First-principles data

* triclinic Sn2Si7C (P1), biaxially strained by -1.2% in the (001) plane: GFN1-xTB (tight binding) strain energy per atom 2.696 meV per atom, average in-plane stress (tensile positive) -1.739 GPa
* cubic ordered Sn0.25Si0.75C (P-43m), ε = +1.6% along [111], all other strain components zero: DFT (PBEsol) electron effective mass m* 0.49 mₑ
* Ba2BiTaO6 (Fm-3m), on the lattice of Pb2BiTaO6: DFT-LDA electron effective mass m* 0.80 mₑ
* rhombohedral ordered Si0.5Ge0.5 (R-3m), biaxially strained by +2% in the (0001) plane: MS2 strain energy per atom 10.75 meV per atom, average in-plane stress (tensile positive) 3.923 GPa
* Ba2ZrSnO6 (P4/mmm): r2SCAN meta-GGA mean atomic volume 14.5 Å3/atom
* rock-salt LaP, biaxially strained by -2.4% in the (001) plane: RPBE lowest ω_opt(Γ) (< 0 if imaginary) 119.8 cm-1
* monoclinic Hg7SeSTe5 (Cm), biaxially strained by +0.75% in the (001) plane: Stillinger-Weber (force field) mean atomic volume 31.7 Å3/atom
* tetragonal La2CoSiO6 (P4/mmm): DFT (PBEsol) magnetic moment per atom 0.15 μB per atom
* ScAlO3 (P4/mbm): rigid-ion Morse (force field) bulk modulus B0 189 GPa; vs experiment: ScAlO3 (Pnma): bulk modulus 218 GPa (isothermal equation of state from diffraction to 5.2 GPa)
* monoclinic K2Sn2Se5 (C2/c), under 1.5 GPa: DFT-LDA calculated Eg (direct) 0.841 eV
* SiC (Amm2), +3% biaxial strain in the (001) plane, other dimensions held: non-SCC DFTB (tight binding) lowest ω_opt(Γ) (< 0 if imaginary) 198.4 cm-1
* NiRu2Zn (P4/mmm): MACE-MPA-0 (machine-learned potential) (remark: without LO-TO splitting) maximum zone-center phonon frequency (no LO-TO splitting) 207 cm-1
* Pd3Al (Pm-3m): DFT (PBE) mean atomic volume 14.9 Å3/atom
* hexagonal RbAu5 (P6/mmm): DFT-LDA mean atomic volume 20.6 Å3/atom; vs experiment: volume 21.30 Å³/atom (diffraction)
* monoclinic YScInN3 (Cm): DFT (PBE) (remark: doubtful: it includes the strain energy of another functional's geometry) formation enthalpy -1.07 eV per atom
* trigonal CrCoTe2 (P-3m1): SevenNet-l3i5 (machine-learned potential) C44 36.54 GPa, Poisson's ratio (Voigt–Reuss–Hill average) 0.334, longitudinal sound velocity vl (polycrystalline) 4.031 km/s, polycrystalline transverse sound velocity 2.014 km/s, elastic-constant Debye temperature TD 248.6 K
* orthorhombic HfTaTi2Si4 (Pmmm), under 3 GPa: DFT (PBEsol) average DOS within approximately ±0.2 eV of the Fermi level 0.548 states/eV per atom
* monoclinic Cr3MnS4 (P2/m): DFT (PBEsol) (remark: not the ground state) average DOS within approximately ±0.2 eV of the Fermi level 0.771 states/eV per atom, degree of spin polarisation around EF -10.52 %, largest local spin magnetic moment μ_spin 2.751 μ_B
* monoclinic GaInO3 (C2/m), under 8 GPa: DFT (PBEsol) mean atomic volume 11.0 Å3/atom; vs experiment: GaInO3 (P63/mmc) at ambient pressure: volume 11.42 Å³/atom (diffraction)
* cubic Sr2HfGeO6 (Fm-3m): DFT (PBE) mean atomic volume 12.7 Å3/atom
* hexagonal WAsI (P-6m2), at the lattice parameters of WPI: rev-vdW-DF2 mean nearest-neighbour distance 2.662 Å, average of the 3 shortest interatomic distances from the As site 2.540 Å
* trigonal ordered PdTeSe0.5S0.5 (P3m1), ordering with P3m1 symmetry, 50% of pairs unlike: DFT (PBE) average DOS within approximately ±0.4 eV of the Fermi level 0.415 states/eV per atom
* Cr12Fe11C6 (Fm-3m): DFT (PBE) a-axis lattice constant 10.42 Å
* trigonal GaAl2Bi3 (P3m1): DFT (PBE) (remark: doubtful) average DOS within approximately ±0.2 eV of the Fermi level 0.023 states/eV per atom
* monoclinic TiCl4 (P2/c), biaxially strained by -0.8% in the (001) plane: DFT-LDA calculated VBM–CBM gap 2.30 eV
* ordered In0.5Ga0.5Se, ultrathin sheet, under an in-plane biaxial strain of +0.75%: DFT (PBE) (remark: doubtful) ionisation energy 5.93 eV
* Al2PSb (R3m), at 4 GPa: r2SCAN meta-GGA mean atomic volume 23.5 Å3/atom
* trigonal ordered MgS0.5Te0.5 (P3m1), under 1.5 GPa: PET-OMat-S (machine-learned potential) mean atomic volume 27.4 Å3/atom
* orthorhombic V3Mn3Sn2 (Amm2), biaxially strained by +1.6% in the (001) plane: SevenNet-l3i5 (machine-learned potential) mean atomic volume 14.8 Å3/atom
* Ba3NiRhO6 (R-3c): r2SCAN meta-GGA magnetic moment per atom 0.09 μB per atom
* rhombohedral ordered Sn0.5Si0.5C (R3m), ε_biax = +2.4% in the (0001) plane, all other strains zero: PET-OMAD-S (machine-learned potential) (remark: without LO-TO splitting) maximum zone-center phonon frequency (no LO-TO splitting) 759 cm-1
* rhombohedral KNbS3 (R3m), under uniaxial strain of -1.5% in the [0001] direction: DFT (PBE) mean atomic volume 23.9 Å3/atom